First-principles data

Task: estimate the r2SCAN+rVV10 result for hexagonal Pb3Pt4Si3 (#187).
Answer: calculated band gap 0.00 eV

Q: What does PBE0@PBE give for hexagonal LaCl3?
A: The calculated band gap is 7.35 eV.
In the lab, it shows a band gap of 7.0 eV.

Q: What does DFT (r2SCAN) give for LaMnO3 (Pnma) (-1.6% biaxial strain in the (001) plane)?
A: The calculated band gap is 0.00 eV.
Experiment gives unstrained LaMnO3 (orthorhombic perovskite, Pnma) an optical gap of 1.1 eV.

Q: What does hybrid DFT (HSE06) give for cubic Rb2SiF6 (Fm-3m) (-0.5% uniaxial strain along [001])?
A: The calculated band gap is 9.14 eV.

Task: estimate the HSE06@PBE result for MgCl2 (P42/mnm) (+2% biaxial strain in the (001) plane, other dimensions held).
Answer: calculated band gap 5.81 eV
Measurements on unstrained MgCl2 (R-3m) find a band gap of 9.2 eV.

Q: What does HSE06+D3(BJ) give for rhombohedral Cs6OBr4 (#167) (+0.8% isotropic strain within the (0001) plane)?
A: The calculated band gap is 2.87 eV.

Task: estimate the DFT (PBE) result for monoclinic Al3B5N4As4 (#8) (cell parameters taken from Al3B5N4P4).
Answer: calculated band gap 0.00 eV

Q: What does HSE06@PBE give for w-BN (+0.75% isotropic strain within the (0001) plane)?
A: The calculated band gap is 6.67 eV.
In the lab, unstrained BN (hexagonal, P63/mmc) shows a band gap of 6.4 eV (approximate).

Q: What does optB88-vdW give for cubic TiAs (#225)?
A: The calculated band gap is 0.00 eV.
Experiment gives TiAs (P63/mmc) a band gap of 0 eV (metallic, no gap).

Task: estimate the hybrid DFT (HSE06) result for AlSb.
Answer: calculated band gap 1.73 eV
In the lab, AlSb (F-43m) shows a band gap of 1.6 eV.

Task: estimate the GW (G₀W₀@PBE) result for orthorhombic Sn2SSe (#31).
Answer: calculated band gap 1.00 eV

Task: estimate the HSE06@PBE result for rhombohedral Al2AsSb (#160).
Answer: calculated band gap 0.96 eV